Calculated properties

TaHf₈ (I4/mmm) by MVS => D(E) averaged from about 0.2 eV below to about 0.2 eV above EF 1.118 states/eV per atom
NbRu3 (I4/mmm), -3.6% uniaxial strain along [001], other dimensions held by hybrid DFT (HSE06) => calculated Eg 0.00 eV [observed: unstrained NbRu3 (phase not stated): band gap 0 eV (a metal, no gap)]
In₃FeMn₂ (P4/mmm) by BEEF-vdW => D(E) averaged from about 0.4 eV below to about 0.4 eV above EF 0.783 states/eV per atom, spin polarization around the Fermi energy -28.04 %, maximum site-projected spin moment 3.013 μ_B
CdPd₃ (P6₃/mmc) by PBEsol+DMFT => maximum PM-phase persistent d-shell moment 0.031 μ_B, maximum equal-time d-shell moment 0.534 μ_B, quasi-particle mass in units of the bare band mass 1.046
perovskite KNiF3 (Pm-3m), -0.75% biaxial strain in the (001) plane by SevenNet-l3i5 (machine-learned potential) => volume per atom 13.4 Å³/atom
LaSO (Cmce), +3.6% shear, axes [100] and [001] by hybrid DFT (HSE06) => calculated Eg 2.54 eV [observed: LaSO (Cmce): optical gap 2.56 eV (the onset of absorption within the sulphur pairs, at an unstated temperature, by diffuse reflectance, on a powder)]
NiK₂Br₄ (I4/mmm) by AM05 => calculated Eg 0.00 eV
WCa₂SeO₈ (P2/c), ε_[100] = +2.25%, uniaxial by hybrid DFT (HSE06) => calculated minimum direct energy gap 5.803 eV, strain energy 1.789 meV/atom, σ_uniaxial (tensile > 0) 2.223 GPa
SiH4 (C2/c) by SCAN+rVV10 => volume per atom 11.9 Å³/atom
D022 Pt₃V, (100) plane strained biaxially by -0.75% by MACE-MPA-0 (machine-learned potential) => strain energy 1.799 meV/atom, direction-averaged in-plane stress σip (positive for tension) -2.615 GPa
Ni₃Co₂Si₁₀ (Immm), (001) plane strained biaxially by +1.2% by DFT (r2SCAN) => D(E) averaged from about 0.4 eV below to about 0.4 eV above EF 0.156 states/eV per atom, strain energy 3.939 meV/atom, direction-averaged in-plane stress σip (positive for tension) 4.071 GPa
Hf4MnFe3 (P4/mmm), at 8 GPa by revTPSS => total magnetic moment per atom 0.02 μB/atom
monoclinic CaC₂-III by DFT (r2SCAN) => conduction-band effective mass 0.52 m_0
C₁₈H₈B₂N₄O₄ (P-1), P = 3 GPa by r2SCAN+D3(BJ) => lattice parameter along the a axis 5.440 angstrom, length of lattice vector b 5.666 angstrom, c-axis lattice parameter 12.09 angstrom, crystal density 1.773 g/cm^3, average nearest-neighbor distance ⟨dNN⟩ 1.193 angstrom, minimum first-shell distance around H 1.074 angstrom [observed: C18H8B2N4O4 (P-1): a = 5.962, b = 6.024, c = 12.686 Å (single crystal, 173 K, single-crystal X-ray diffraction, on the paper's own axes)]
AgCu₇ (P-6m2), (10-10) plane strained biaxially by -1.5% by DFT (r2SCAN) => volume per atom 12.1 Å³/atom
C2H4N2Se2 (P21/c) by HSE06+D3 => calculated minimum direct energy gap 2.739 eV, harmonic average of the effective mass of holes over crystal directions 1.273 m_0
C₃₄H₄₄ (P-1), P = 4.5 GPa by HISS (remark: doubtful) => harmonic average of the effective mass of holes over crystal directions 3.329 m_0
RuScC₂ (P4/nmm) by DFT-PBEsol => elastic stiffness coefficient c33 381.4 GPa, elastic stiffness coefficient c44 36.96 GPa, ν_VRH 0.374, longitudinal wave speed cL in a polycrystal 6.824 km/s, vt (polycrystal) 3.065 km/s, elastic-constant Debye temperature TD 456.1 K
AuLi₃Cl₄ (R3m) by DD-r2SCANH => calculated Eg 4.53 eV
AlCo₂Fe (P4/mmm), keeping the FeCo₂Sn lattice by rMS-RPBEl => total magnetic moment per atom 1.26 μB/atom [observed: unstrained AlCo2Fe (Heusler, Fm-3m): saturation moment per atom 1.24 μB]
Al₂Rh₃Ir₃ (Pmmm) by MACE-MPA-0 (machine-learned potential) => min. optical phonon freq. at Γ (imag. as negative) 70.28 cm⁻¹
Rb2LiNF6 (Fm-3m) by DFT (LDA) => Hill-averaged shear modulus GH 28.20 GPa, E_Hill 73.55 GPa, elastic stiffness coefficient c11 81.11 GPa, elastic stiffness coefficient c12 53.39 GPa, elastic stiffness coefficient c44 45.20 GPa
SnU (R-3m) by DFT (r2SCAN) => D(E) averaged from about 0.2 eV below to about 0.2 eV above EF 1.292 states/eV per atom, average band velocity magnitude at EF 3.250 10⁵ m/s, spin polarization around the Fermi energy 63.19 %, maximum site-projected spin moment 2.032 μ_B
Ti6AlGa2N3 (C2/m), C2/m order with 33% unlike pairs by HSE12s (remark: doubtful: it includes the strain energy of another functional's geometry) => relative energy vs. the C2/m ordering with 67% heteroatomic pairs -0.707 meV/atom